DFT results

BEEF-vdW gives the (11-20) surface plane of hexagonal ScPtNiGa in P-6m2 (d_slab = 4.1 Å) a density of states within about 0.2 eV of the Fermi level of 0.627 states/eV per atom.
DFT (PBEsol) predicts that orthorhombic LaAg4 in Cmcm has an energy of formation of -0.11 eV per atom.
DFT-LDA gives As substituting for S (site 4 of 5) in Zr2Sn2S5Se3 in P3m1 (1 in 20) (remark: doubtful: the moment doesn't fit the electron count, so bands are partly filled on this k-mesh) a net spin moment of the cell of 0.556 μB and a largest spin moment on one atom of 0.216 μB.
DFT (PBEsol) gives Sc15Mo3N16F2 in P-1 (close pair) a density of states within about 0.4 eV of the Fermi level of 0.294 states/eV per atom and an interaction energy of the pair (negative for attraction) of 0.583 eV.
r2SCAN-L gives rhombohedral RhPd3As8 in R-3 (remark: doubtful: it includes the strain energy of another functional's geometry) an energy of formation of -0.33 eV per atom.
r2SCAN meta-GGA gives a neutral Al-on-Cu antisite (Al_Cu) (site 3 of 3) in trigonal Ti5Cu3Al2 in P3m1 (40-atom host supercell) a mean outward shift of the defect site's first shell of neighbours of 0.031 Å and a largest shift of a host atom of 0.076 Å.
PET-OMat-S (machine-learned potential) gives CoAu8 in I4/mmm (remark: not the ground state) an energy of formation of 0.08 eV per atom.
r2SCAN meta-GGA gives a neutral O vacancy (site 7 of 8) in zeta-V2O5 in C2/m (42-atom cell) a mean outward shift of the defect site's first shell of neighbours of 0.727 Å and a largest shift of a host atom of 0.734 Å.
DFT (PBEsol) predicts that a neutral vacant O site (Va_O) (site 6 of 9) in monoclinic SrPb2Ti3O9 in Pm (30-atom host supercell, chemical potentials taken from the elemental phases) has a defect formation energy of 4.96 eV.
HSE06 hybrid DFT predicts that a neutral Hf vacancy in Sc2Hf2N3 in P-1 (28-atom cell) has a density of states within about 0.4 eV of the Fermi level of 0.257 states/eV per atom.
HSE06 hybrid DFT predicts that a Cl substitutional on I (Cl_I) in cubic Rb3OI in Pm-3m (1/7 substitution) has a calculated widest gap near the Fermi level of 1.704 eV and a calculated gap between filled and empty levels of 1.704 eV.
TASK predicts that a neutral Ru-on-Al antisite (Ru_Al) in cubic MgNbRuAl in F-43m (32-atom host supercell) has a net spin moment of the cell of 5.006 μB and a largest spin moment on one atom of 2.092 μB.
DFT (PBEsol) predicts that a H substitutional on O (H_O) in anti-ThCr2Si2-type La2BiO2 (1/10 substitution) has a density of states within about 0.4 eV of the Fermi level of 0.180 states/eV per atom.
r2SCAN meta-GGA gives monoclinic Zr2TiV3N8 in Cm a density of states within about 0.4 eV of the Fermi level of 0.404 states/eV per atom.
DFT (PBEsol) predicts that the (010) surface of Ca2Fe2Ge2N in C2/m (7.9 Å film) has a surface energy of 1.67 J/m².
HSE06 hybrid DFT gives the (110) surface plane of tetragonal Ag4TeSe5 in I4/m (d_slab = 6.2 Å) a calculated band gap of 0.00 eV.
PBEsol+D3(BJ) gives Ba substituting for Cs in CsMg2Zn2As3 in P-4m2 (1 in 4) a calculated widest gap near the Fermi level of 0.866 eV and a calculated gap between filled and empty levels of 0.000 eV.
r2SCAN meta-GGA predicts that orthorhombic Fe11Ni2Co2Pt in Pmmm (far configuration) has a density of states within about 0.4 eV of the Fermi level of 0.662 states/eV per atom, a spin polarisation near the Fermi level of -58.25 %, a net spin moment of the cell of 37.74 μB and a largest spin moment on one atom of 3.083 μB.
PET-MAD-S 1.6 (machine-learned potential) predicts that monoclinic Hf4TaNb2C7 in Cm has a transverse speed of sound in a polycrystal of 3.840 km/s and an elastic Debye temperature of 554.8 K.
r2SCAN meta-GGA gives a neutral vacant Al site (Va_Al) (site 3 of 3) in tetragonal Ba2Ag3InAl4 in P-4m2 (30-atom host supercell, chemical potentials taken from the elemental phases) a defect formation energy of 0.54 eV.
HISS gives the (110) surface of BaSr2CrF8 in P-1 (10.6 Å film) an ionization potential of 6.96 eV.
r2SCAN+D3(BJ)-ATM gives the (010) surface plane of orthorhombic CdZnO2 in Pna21 (d_slab = 13.7 Å) an ionization potential of 5.97 eV.
HSE06 hybrid DFT gives a Sc substitutional on Ti (Sc_Ti) in C11b Ti2Pd (1/18 substitution) a density of states within about 0.4 eV of the Fermi level of 0.523 states/eV per atom.
DFT-LDA gives rhombohedral Y3In3ZrTe8 in R-3m (remark: doubtful: it includes the strain energy of another functional's geometry) an energy of formation of -0.90 eV per atom.
HSE12 gives the (11-20) surface of Ti4BiN2S in P-6m2 (8.0 Å film) a calculated band gap of 0.00 eV.
HISS gives the (11-20) surface plane of hexagonal YCuP in P-6m2 (d_slab = 7.8 Å) (remark: doubtful: it includes the strain energy of another functional's geometry) a surface energy of 1.57 J/m².
HSE06 hybrid DFT predicts that the (10-10) surface plane of hexagonal CaCd2 in P63/mmc (d_slab = 10.3 Å) has a calculated band gap of 0.00 eV.
vdW-DF-C09 gives the (11-20) surface of RhCo3Ni2 in P3m1 (5.1 Å film) a work function of 4.37 eV.
DFT (PBEsol) predicts that a K substitutional on La (K_La) (next to 3 As, 2 Bi and 1 Te) in triclinic La6BiAs3Te2 in P-1 (1/18 substitution) has a density of states within about 0.4 eV of the Fermi level of 0.318 states/eV per atom.
DFT (PBEsol) gives a Zr substitutional on Ta (Zr_Ta) (site 2 of 2) in tetragonal Ti3Ta2NbRu6 in P4mm (1/4 substitution) a substitution energy of -0.56 eV.
BEEF-vdW gives a neutral vacant Sn site (Va_Sn) (site 2 of 2) in monoclinic Li2SnS3 in C2/c (24-atom host supercell) (remark: doubtful: the moment doesn't fit the electron count, so bands are partly filled on this k-mesh) a calculated widest gap near the Fermi level of 1.087 eV and a calculated gap between filled and empty levels of 0.000 eV. Experimentally, undoped Li2SnS3 (C2/c) has a band gap of 2.38 eV.
DFT (PBEsol) predicts that the (110) surface plane of tetragonal Ti2V2Ir in I4/mmm (d_slab = 6.4 Å) has a density of states within about 0.2 eV of the Fermi level of 1.167 states/eV per atom.